Simulation summary

PBEsol predicts that Na2Li2MgZnTe4 in Cm (+3.6% uniaxial strain along [010], other dimensions held) has a hole mass (harmonic mean over directions) of 0.501 m_e, an energy relative to the unstrained cell of 5.337 meV/atom and a uniaxial stress, positive in tension of 1.733 GPa.
AM05 predicts that monoclinic SnGe5Se5Te in P2/m (at 3 GPa) has a volume of 22.1 Å³ per atom.
PET-OMat-S (machine-learned potential) gives CuRuTa2 in P4/mmm an elastic constant C44 of 72.20 GPa and a Poisson's ratio (Hill average) of 0.428.
OFR2 gives monoclinic IrRhSi2 in P21/m ((010)-plane biaxial strain: -0.5%) (remark: doubtful: the average over energy may be far from the value at the Fermi level itself, and can even change the other way) a density of states within about 0.2 eV of the Fermi level of 0.367 states/eV per atom.
LDA gives tetragonal Bi2O2Se in I4/mmm (-1.5% [100] uniaxial strain) a calculated band gap of 0.27 eV.
r²SCAN predicts that tetragonal PbO2 in I41/amd ((100)-plane biaxial strain: +1%) has a lattice constant c of 10.86 Å, a density of 8.172 g/cm³, a mean distance to the nearest neighbour of 2.169 Å, a shortest distance from O to its first shell of neighbours of 2.168 Å, a longest distance from O to its first shell of neighbours of 2.196 Å and a strain normal to the (100) plane of -0.789 %. As measured, unstrained PbO2 (plattnerite, P42/mnm) has a density of 9.63 g/cm³ (calculated from unit cell).
PBEsol gives monoclinic Y5HfN6 in C2/m a lowest optical phonon at the zone centre (negative if imaginary) of 129.3 cm⁻¹.
revTPSS gives hexagonal Hf4Si2AsS in P-6m2 a volume of 18.6 Å³ per atom.
r²SCAN gives H-type La2Si2O7 in P-1 (+1.5% [010] uniaxial strain, lateral dimensions fixed) a static permittivity of 14.5.
AM05 predicts that CdMg2ZnS4 in P3m1 has an elastic constant C13 of 42.45 GPa, an elastic constant C33 of 100.9 GPa, an elastic constant C44 of 17.63 GPa, a Poisson's ratio (Hill average) of 0.349, a longitudinal speed of sound in a polycrystal of 5.160 km/s and a transverse speed of sound in a polycrystal of 2.485 km/s.
AM05+SOC predicts that cubic NbRuCoTi in F-43m (remark: not the ground state) has a net moment of 0.38 μB per atom.
r²SCAN+SOC predicts that cubic Pt7Al in Fm-3m (+2% [111] uniaxial strain) has a volume of 15.1 Å³ per atom.
r²SCAN gives tetragonal Sc5Ag4Zn in P4/mmm (-4.5% [110] uniaxial strain, lateral dimensions fixed) a calculated band gap of 0.00 eV.
PBEsol gives monoclinic ordered Ag2In0.5Ga0.5BS4 in C2 a calculated band gap of 1.25 eV.
WC gives Ti3SbO2 in P-3m1 (at 12 GPa) a density of states within about 0.2 eV of the Fermi level of 0.778 states/eV per atom.
TPSSh gives rhombohedral Bi2SbGaS6 in R3m a calculated smallest direct gap of 1.175 eV.
r²SCAN predicts that trigonal HfSn2WSe8 in P3m1 has a density of states within about 0.4 eV of the Fermi level of 0.195 states/eV per atom.
PBEsol predicts that LaCu2BiO2S2 in Cmm2 has an energy of formation of -1.43 eV per atom.
PBEsol predicts that CuAu-type In0.5Ga0.5P ((001)-plane biaxial strain: +1.2%) has a strain normal to the (001) plane of -1.211 %.
LDA predicts that triclinic In6PAs2Sb3 in P1 (remark: doubtful: it includes the strain energy of another functional's geometry) has an energy of formation of -0.12 eV per atom.
r²SCAN+rVV10 gives Hf4TiSSe9 in P3m1 an elastic constant C33 of 37.56 GPa, an elastic constant C44 of 11.45 GPa and a Poisson's ratio (Hill average) of 0.215.
PET-OMat-S (machine-learned potential) predicts that tetragonal Pt5GaAs in P4/mmm (shear strain of +4.5% between the [100] and [001] directions) has an energy relative to the unstrained cell of 6.480 meV/atom and a shear stress of 2.882 GPa.
r²SCAN+D3(BJ) gives TiTa2VS8 in P2/m a volume of 19.1 Å³ per atom.
HSE06 predicts that trigonal Rb2AgCrI6 in P-3m1 has a density of 4.324 g/cm³, a mean distance to the nearest neighbour of 3.008 Å, a lattice constant a of 8.128 Å, a lattice constant c of 7.331 Å and a mean distance from the Ag site to its 6 nearest neighbours of 3.044 Å.
r²SCAN gives orthorhombic Ca2SnO4 in Pbam ((001)-plane biaxial strain: +1.5%) a volume of 13.4 Å³ per atom. Experimentally, unstrained Ca2SnO4 (Pbam) has a volume of 13.02 Å³/atom (diffraction).
r²SCAN+rVV10 gives triclinic Nb2O5 in P-1 (at 12 GPa) a calculated smallest direct gap of 2.738 eV. In experiments on Nb2O5 (orthorhombic, Pbam) at ambient pressure, the band gap is 3.5 eV.
optB88-vdW gives ZrCoNi in Cmcm a volume of 14.2 Å³ per atom.
GFN1-xTB (tight binding) predicts that Si-III (+3.6% [001] uniaxial strain) has a volume of 20.6 Å³ per atom. Measurements on unstrained Si (Ia-3) find a volume of 18.26 Å³/atom (diffraction).
r²SCAN predicts that La2AsPO8 in I-4 (+1% uniaxial strain along [100]) has a calculated band gap of 4.99 eV.
LDA predicts that rhombohedral CaCu2In in R-3m has a lowest optical phonon at the zone centre (negative if imaginary) of 59.88 cm⁻¹.
GAM gives LaOH in R-3m a volume of 16.2 Å³ per atom.
evGW0@PBEsol gives monoclinic CsCN5O2 in Cc a calculated band gap of 7.01 eV.